[PBEsol] tetra-auricupride (AuCu), at 6 gigapascals: unit cell dimension a = 2.798 Å, cell length c = 3.517 Å, theoretical density = 15.71 g cm⁻³, mean nearest-neighbor separation = 2.647 Å, smallest first-neighbour distance of gold = 2.647 Å, longest center-to-vertex distance in the Au coordination polyhedron = 2.798 Å; vs experimental value: AuCu (tetra-auricupride, P4/mmm) at ambient pressure: density 15.03 g/cm³; AuCu (P4/mmm) at ambient pressure: a = 2.8, c = 3.67 Å (X-ray diffraction)
[PBEsol] PbCdSe2 (space group R-3m): unit cell dimension a = 4.157 Å, cell length c = 20.26 Å, theoretical density = 7.849 g cm⁻³, mean nearest-neighbor separation = 2.888 Å